Crystal & Space group & Case & Functional & Computed direct band gap [eV] & expt. \\
\hline
RbKCd2F6 & Fm-3m & - & PW91 & 3.096 & - \\
SnHfO4 & Cmmm & - & DFT-HSE06 & 4.101 & - \\
AlGa$_{3}$O$_{6}$ & Cm & at 12 GPa & GW (G₀W₀@PBE) & 5.389 & Al0.5Ga1.5O3 (alloy, monoclinic beta, C2/m): band gap = 5.15 eV (film, XPS energy loss onset) \\
wurtzite cadmium selenide & P6$_{3}$mc & -1.6% equibiaxial strain in (0001) & HSE06@PBE & 1.418 & unstrained CdSe (P63mc): band gap = 1.7 eV (300 K) \\
Mg$_{2}$N$_{2}$Sr & P4mm & -0.5% [100] uniaxial strain & B3LYP & 2.870 & - \\
BiOCl & Pnma & - & DFT (LDA) & 3.115 & BiOCl (P4/nmm): smallest direct gap = 3.5 eV (298 K, optical absorption) \\
Al$_{4}$CdMgO$_{8}$ & F-43m & - & PBE0@PBE & 6.030 & - \\
AsGa$_{4}$P$_{3}$ & Cm & +3% strain along the [010] axis, no transverse cell relaxation & HSE06@PBE & 1.629 & - \\